Computed values

Formula; Symmetry; System; measured; Theory; Remark; Result
VFePt2; P4/mmm; neutral V vacancy, 32-atom cell; -; DFT (r2SCAN); doubtful; "DOS near E_F (about ±0.4 eV) 0.540 states/eV per atom; spin polarization near the Fermi level -66.36 %; net spin magnetic moment per cell 11.6 μB; highest spin moment of any atom 3.264 μB"
Ni4Zn intermetallic; R-3m; (10-11) face, thickness t = 4.3 Å; -; DFT (r2SCAN); doubtful: the cells may differ in a second way, such as a distortion that only some of them made, so their differences needn't come from the stated change; shortest nearest-neighbor distance 2.312 Å
AlGaTe5 (aluminum gallium telluride); Cmc21; -; -; evGW0@r2SCAN; -; theoretical E_g 1.4 eV
InAl3P4 (indium aluminum phosphide); Cm; -; -; HISS; -; theoretical E_g 2.7 eV
Ba1 Co1 O7 P2; P-1; N_O (site 2 of 7), 7.14% N doping; -; B3PW91; -; "theoretical widest band gap in the vicinity of the Fermi level 2.848 eV; theoretical energy gap between occupied and unoccupied states 2.848 eV; net spin magnetic moment per cell 7 μB; highest spin moment of any atom 2.937 μB"
Pb3 Se1 Sn2 Te4; I4/mmm; -; -; optB88-vdW; -; theoretical E_g 0.2 eV
Cl5 Fr2 Mo1 O1; I4mm; (100) face, thickness t = 10.9 Å; -; HSEsol; -; ionization potential 6.6 eV
S4 Se2 Ti1 Zr2; Cm; nanosheet, 1 layer thick; -; HSE06+D3(BJ); doubtful; ionization potential 6.4 eV
V7Co intermetallic; I4/mmm; -; -; DFT (LDA); doubtful: it includes the strain energy of another functional's geometry; E_f -0.1 eV/atom
SnS (tin sulfide); I4/m; (100) face, thickness t = 16.6 Å; SnS (Pnma): ionisation energy 4.71 eV (single crystal, (100) face, XPS valence band edge and secondary electron cutoff); DFT (r2SCAN); -; ionization potential 5.3 eV
Sr4HgSn2 intermetallic; R-3m; Bi_Sn, 1/8 substitution; -; hybrid DFT (HSE06); -; highest spin moment of any atom 0.055 μB
Ta3Al2 intermetallic; P4/mbm; -; -; HISS+SOC; -; DOS near E_F (about ±0.2 eV) 0.247 states/eV per atom
CaY2Te3 (calcium yttrium telluride); Immm; -; -; mBEEF; -; theoretical E_g 0.0 eV
Cl1 Mn1 O3 Sr2; P4/nmm; (100) face, thickness t = 3.9 Å; -; DFT (PBEsol); -; "DOS near E_F (about ±0.2 eV) 0.235 states/eV per atom; spin polarization near the Fermi level 100 %"
MgSc3Au2 intermetallic; Pmc21; In_Mg, 1/4 substitution; -; SevenNet-l3i5 (machine-learned potential); -; substitution energy E_sub -0.3 eV
Pd3In2S2; R-3m; neutral In vacancy (6-fold site), 28-atom cell; -; DFT (r2SCAN); -; "mean outward relaxation of the nearest neighbours around the defect 0.096 Å; maximum host-atom displacement 0.110 Å"
As2 S1 Sc3; P-3m1; -; -; DFT (r2SCAN); -; mean atomic volume 20 Å^3/atom
MgSc2Al9 intermetallic; P4/mmm; W_Sc, 1/8 substitution; -; DFT (LDA); doubtful: it includes the strain energy of another functional's geometry; substitution energy E_sub 2.2 eV
Na2PbI4 (sodium lead iodide); Cmmm; Sn_Pb, 1/4 substitution; -; HSE12s; -; "theoretical widest band gap in the vicinity of the Fermi level 3.097 eV; theoretical energy gap between occupied and unoccupied states 3.097 eV"
Cl2 Ge1 Y2; R-3m; nanosheet, 1 layer thick; -; vdW-DF; -; E_vac − E_CBM 4.0 eV
Ag2CuAl2; Imm2; (010) surface, 5.6 Å film; -; r2SCAN+SOC; -; DOS near E_F (about ±0.2 eV) 0.411 states/eV per atom
S3 Se5 Sn2 V2; Cm; nanosheet, 1 layer thick; -; rVV10; -; "average nearest-neighbor distance 2.536 Å; separation of the outermost nuclei along the surface normal 3.384 Å; lattice constant a 3.556 Å; unit-cell edge length b 12.72 Å"
BaMgO2; P4/nmm; -; -; MACE-MPA-0 (machine-learned potential); -; lowest optical phonon frequency at Γ (imaginary shown as negative) 75.71 cm⁻¹
W2MoGe2Si4; I4mm; -; -; DFT (r2SCAN); -; "lattice constant a 3.246 Å; c 23.81 Å"
Al5 As3 N1 Sb1; Cm; -; -; hybrid DFT (HSE06); -; theoretical E_g 0.0 eV
Br2 Cl1 H1 K2 Rb2; P2/m; -; -; r2SCANh; doubtful: it includes the strain energy of another functional's geometry; mixing energy relative to K4HClBr2 and Rb4HClBr2 in the P2/m structure 10.54 meV/atom
VNi2Te3 (vanadium nickel telluride); P21/m; nanosheet, 1 layer thick; -; r2SCAN+D3(BJ); -; "average nearest-neighbor distance 2.486 Å; separation of the outermost nuclei along the surface normal 3.765 Å; lattice constant a 3.613 Å; unit-cell edge length b 10.45 Å"
AlB3PAs3; Pm; -; -; DFT (PBEsol); -; DOS near E_F (about ±0.4 eV) 0.067 states/eV per atom
V2CuAl; P4/mmm; -; -; DFT (PBEsol); -; DOS near E_F (about ±0.4 eV) 0.839 states/eV per atom
Fe6 Ge2 P1; P-62m; -; -; DFT (r2SCAN); -; mean atomic volume 12 Å^3/atom
Al1 As1 Ga1 In3 Sb4; Pm; -; -; DFT (PBEsol); -; mean atomic volume 31 Å^3/atom
LaY5As6 (lanthanum yttrium arsenide); C2/m; -; -; hybrid DFT (HSE06); doubtful: it includes the strain energy of another functional's geometry; E_f -1.8 eV/atom